Computed values

Measurements on ZnWO4 (wolframite, P2/c) find a = 4.68, b = 5.712, c = 4.933 Å (powder x-ray diffraction, on the paper's own axes). Measurements on unstrained ZnWO4 (wolframite, P2/c) find a density of 7.872 g/cm³ (298 K, X-ray diffraction). When zinc tungstate (space group P2/c, No. 13) (-1% equibiaxial strain in (100)) is calculated with PBE, the unit-cell parameter a is 4.783 Å, the lattice constant b is 5.760 Å, the c is 4.929 Å, the D_calc is 7.660 g/cm^3, the average nearest-neighbor distance is 1.890 Å and the minimum first-shell distance around W is 1.812 Å.
When Li4AuF5 (space group R-3m) (on the lattice of Li4AgF5) is calculated with PBE, the direction-averaged hole mass mh (harmonic mean) is 0.992 m₀.
We ran revPBE on Pd3Li (space group Pm-3m, No. 221) and found that its electronic density of states near the Fermi level (within about 0.2 eV) is 1.049 states/eV per atom and its mean Fermi speed is 3.010 10⁵ m/s.
We ran PET-MAD-S 1.6 (machine-learned potential) on Al2PBi (space group R-3m, No. 166) (+2.4% equibiaxial strain in (0001)) and found that its energy relative to the unstrained structure is 11.01 meV/atom and its half-trace of the in-plane stress tensor (compression negative) is 3.428 GPa.
When RuNi5Cu (space group P-6m2, No. 187) is calculated with PBE, the electronic density of states near the Fermi level (within about 0.4 eV) is 1.499 states/eV per atom, the electron spin polarization in an energy window around EF is -42.02 % and the largest atomic spin magnetic moment is 0.662 μB.
When Pb2MgSe2Te (space group P-3m1, No. 164) (+1.6% [0001] uniaxial strain) is calculated with PBEsol, the cell volume per atom is 27.4 Å³ per atom.
When cubic fluorite tin dioxide is calculated with LDA, the ΔE (vs. C2/c phase) is -222.7 meV/atom.
When MnZnO2 (space group P3m1, No. 156) (alternating spin-up and spin-down (0001) planes) is calculated with PBE+U, the magnetic moment per atom is 0.00 μ_B/atom.
We ran PBE on WMoN2 (space group P-3m1) (+1% uniaxial strain along [0001]) and found that its electronic density of states near the Fermi level (within about 0.2 eV) is 0.448 states/eV per atom and its mean Fermi speed is 7.261 10⁵ m/s.
We ran PBEsol on Hf3ZrC2N2 (space group Pm, No. 6) and found that its unit-cell parameter a is 5.593 Å, its lattice constant b is 3.231 Å, its c is 5.594 Å, its D_calc is 11.82 g/cm^3, its average nearest-neighbor distance is 2.271 Å and its lattice parameter β (conventional cell) is 109.4 °.
We ran LDA on Ga2Al3PSb4 (space group R3m, No. 160) (+1% equibiaxial strain in (0001)) and found that its energy relative to the unstrained structure is 2.173 meV/atom and its half-trace of the in-plane stress tensor (compression negative) is 1.264 GPa.
When MgAg6 (space group I4/mmm, No. 139) (-1% [100] uniaxial strain) is calculated with PBEsol, the cell volume per atom is 16.9 Å³ per atom.